{"formula": "VCa4F10", "sg": "C2/m", "xc": "r2SCAN+U", "vib. free energy (50 K) [meV/atom]": 48, "vib. free energy (100 K) [meV/atom]": 47, "vib. free energy (200 K) [meV/atom]": 37, "vib. free energy (298 K) [meV/atom]": 18, "vib. free energy (600 K) [meV/atom]": -81, "vib. free energy (1000 K) [meV/atom]": -271}
{"formula": "CaCuSF", "sg": "P4/nmm", "xc": "r2SCAN", "formation energy relative to the convex hull [meV/atom]": 3, "atomization energy per atom [eV/atom]": 4.74, "density [g/cm³]": 4.28}
{"formula": "Rb6OBr4", "sg": "R-3c", "xc": "r2SCAN+rVV10 and r2SCAN", "dominant Raman mode frequency [cm⁻¹]": 120, "strongest Raman peak area as % of total spectral area": 69, "scattering efficiency per unit path length and solid angle of the strongest Raman peak [×10⁻⁹ per cm per sr]": 64, "Raman scattering efficiency dS/dΩ summed over all modes [×10⁻⁹ per cm per sr]": 93, "orientationally averaged clamped-ion permittivity": 2.61}
{"formula": "GeSe", "sg": "R-3m", "xc": "r2SCAN+rVV10", "remark": "without LO-TO splitting", "highest-frequency Γ mode without LO–TO splitting [cm⁻¹]": 258, "measured": "GeSe (gamma, hexagonal layered, P63mc): highest zone-centre phonon = 269 cm⁻¹ (Raman spectroscopy)"}
{"formula": "Mn2Sr2BaSi4O14", "sg": "C2", "xc": "r2SCAN+U", "rms atomic displacement of barium per Cartesian direction at 0 K [Å]": 0.037, "rms atomic displacement of strontium per Cartesian direction at 0 K [Å]": 0.039, "rms atomic displacement of manganese per Cartesian direction at 0 K [Å]": 0.039, "rms atomic displacement of silicon per Cartesian direction at 0 K [Å]": 0.041, "rms atomic displacement of oxygen per Cartesian direction at 0 K [Å]": 0.057}
{"formula": "Cu3Cs4F10", "sg": "C2", "xc": "r2SCAN", "isochoric specific heat capacity (298 K) [J/g·K]": 0.421}
{"formula": "CdSiP2", "sg": "I-42d", "case": "Si 2p photoelectron line, reference: silicon, in space group 227", "xc": "r2SCAN", "binding energy E_B (E_VBM = 0) [eV]": 99.80, "core-level shift [eV]": 1.01, "initial-state BE shift [eV]": 0.84, "screening contribution to ΔE_B [eV]": 0.17}
{"formula": "Ba6TeSe3S2", "sg": "C2/m", "xc": "HSE06", "ion-clamped dielectric constant": 4.67, "index of refraction": 2.16, "birefringence magnitude": 0.005, "below-gap reflectance": 0.135, "electronic polarizability α_e [Å³ per formula unit]": 56.9}
{"formula": "TaBiO4", "sg": "I41/a", "case": "mobile holes (h⁺)", "xc": "r2SCAN + SOC", "maximum power factor divided by relaxation time at 300 K [×10¹⁰ W/(m K² s)]": 19, "maximum power factor divided by relaxation time at 600 K [×10¹⁰ W/(m K² s)]": 40, "maximum power factor divided by relaxation time at 900 K [×10¹⁰ W/(m K² s)]": 57}
{"formula": "wurtzite MgTe", "xc": "r2SCAN+rVV10 and r2SCAN", "remark": "signs depend on the cell's orientation", "piezoelectric stress coefficient e15 [C/m2]": -0.11, "piezoelectric stress coefficient e31 [C/m2]": -0.13, "piezoelectric stress coefficient e33 [C/m2]": 0.26}
{"formula": "HfCu2SeS2", "sg": "C2/m", "case": "electrons as charge carriers", "xc": "r2SCAN + SOC", "remark": "The undoped crystal's own electrons and holes change the coefficient by 10 μV/K or more up to 10¹⁸ per cm³ at 900 K, and the second set's often at heavier doping and lower temperature too. Those values hang on the gap, and on giving electrons and holes the same relaxation time. r2SCAN usually makes a gap too narrow. HSE06 gives these bands a gap of 1.48 eV", "maximum PF/τ at 300 K with a Seebeck coefficient of at least 100 μV/K in magnitude [×10¹⁰ W/(m K² s)]": 7.7}
{"formula": "RhAgF5", "sg": "C2/c", "xc": "HSE06", "ion-clamped dielectric constant": 8.96, "index of refraction": 2.99, "birefringence magnitude": 2.570, "below-gap reflectance": 0.249, "electronic polarizability α_e [Å³ per formula unit]": 16.9}